We ran EAM (force field) on Fe₅Pd₄Pt in P4/mmm, #123 and found that its volume is 13.2 Å³ per atom.
When wurtzite cadmium selenide in P6₃mc, #186 (-1.5% uniaxial strain along [11-20]) is calculated with Stillinger-Weber (force field), the volume is 27.5 Å³ per atom. As measured, unstrained CdSe (P63mc) has a volume of 28.05 Å³/atom (diffraction).
We ran r²SCAN on ordered CdS₀.₄Se₀.₆ in C2/m, #12 and found that its volume is 22.0 Å³ per atom.
We ran GGA-PBE on Re2Cr in P-3m1 and found that its volume is 14.1 Å³ per atom.
When gray arsenic in R-3m, #166 is calculated with GGA-PBE, the volume is 22.6 Å³ per atom. In experiments on it, the volume is 21.33 Å³/atom (78 K, diffraction).
When omeiite (OsAs2) in Pnnm is calculated with PET-MAD-S 1.6 (machine-learned potential), the volume is 17.2 Å³ per atom. As measured, it has a volume of 16.82 Å³/atom (diffraction).
When NdNiPdAl₃ in P6₃/mmc, #194 (-0.5% biaxial strain in the (0001) plane) is calculated with SevenNet-0 (machine-learned potential), the volume is 17.4 Å³ per atom.
When Hf2Ti2C3N in R-3m is calculated with GGA-PBE, the volume is 11.2 Å³ per atom.
When SiSSe in P3m1, #156 is calculated with PET-MAD-S 1.6+D3(BJ) (machine-learned potential), the volume is 19.6 Å³ per atom.
We ran rigid-ion Morse (force field) on Sr₂TiSnO₆ in P4/mmm, #123 (-0.5% uniaxial strain along [100]) and found that its volume is 12.7 Å³ per atom.
When PtPdCo₂Si₄ in Pm, #6 is calculated with GGA-PBE, the volume is 13.5 Å³ per atom.
When barium monoferrite (BaFe₂S₄) (+0.8% biaxial strain in the (001) plane) is calculated with GGA-PBE, the volume is 22.7 Å³ per atom.
When ordered Sn₀.₅Si₀.₅O₂ in R-3m, #166 (at 8 GPa) is calculated with PET-OMAD-S (machine-learned potential), the volume is 20.5 Å³ per atom.
We ran CHGNet 0.3.0+D3(BJ) (machine-learned potential) on In₃NAs₂ in I-4m2, #119 (remark: doubtful: it relaxed to a cell whose proportions differ from the given one's by over 8%) and found that its volume is 23.4 Å³ per atom.
When Ti3VO8 in P-4m2 (-0.8% uniaxial strain along [001]) is calculated with PET-OMat-S (machine-learned potential), the volume is 11.6 Å³ per atom.
When Fe₃Co₂Cu₇ in P-4m2, #115 is calculated with EAM (force field), the volume is 11.8 Å³ per atom.
When carbon (C) in Fd-3m, #227 (+0.5% biaxial strain in the (111) plane) is calculated with AIREBO (force field), the volume is 5.7 Å³ per atom. Measurements on unstrained C (Fd-3m) find a volume of 5.67 Å³/atom (diffraction).
When Y₃In₂N₅ in R-3m, #166 is calculated with r²SCAN, the volume is 13.8 Å³ per atom.
When Ba2AgO6I in Fm-3m (at 6 GPa) is calculated with MACE-MPA-0 (machine-learned potential), the volume is 14.8 Å³ per atom.
When GaBNP in P-6m2, #187 is calculated with LDA, the volume is 16.3 Å³ per atom.
When hcp cobalt in P6₃/mmc, #194 is calculated with AM05, the volume is 10.3 Å³ per atom. When it is measured, the volume is 11.07 Å³/atom (diffraction).
When wurtzite InSb in P63mc is calculated with LDA, the volume is 33.7 Å³ per atom. Experiment gives InSb (F-43m) a volume of 33.85 Å³/atom (diffraction).
We ran GGA-PBE on SrCaTi₂O₆ in P4/mmm, #123 (at 5 GPa) and found that its volume is 11.6 Å³ per atom.
When HfGeZr₂O₈ in I-42m, #121 is calculated with MACE-MPA-0 (machine-learned potential), the volume is 11.3 Å³ per atom.
When CoNi₂SO₆ in R3, #146 is calculated with GGA-PBE, the volume is 9.7 Å³ per atom.
When In2AlSb3 in P-3m1 is calculated with GGA-PBE, the volume is 27.3 Å³ per atom.
We ran MACE-MPA-0 (machine-learned potential) on GaBCO in P3m1, #156 (at 10 GPa) and found that its volume is 8.9 Å³ per atom.
When VMo₂NbO₈ in Pmmm, #47 is calculated with GGA-PBEsol (remark: doubtful), the volume is 10.7 Å³ per atom.
We ran GGA-PBE on Ta₈C₃N₅ in Pmmm, #47 (Pmmm order with 54% unlike pairs) and found that its volume is 11.0 Å³ per atom.
We ran GGA-PBEsol on ZrMoN₂ in R-3m, #166 (+0.75% biaxial strain in the (0001) plane) and found that its volume is 10.8 Å³ per atom.
When Cu₂FCl in P4/mmm, #123 is calculated with PET-OMAD-S (machine-learned potential), the volume is 13.5 Å³ per atom.
When Y₂MnCoO₆ in P-6m2, #187 is calculated with GGA-PBEsol (remark: not the ground state), the volume is 12.0 Å³ per atom.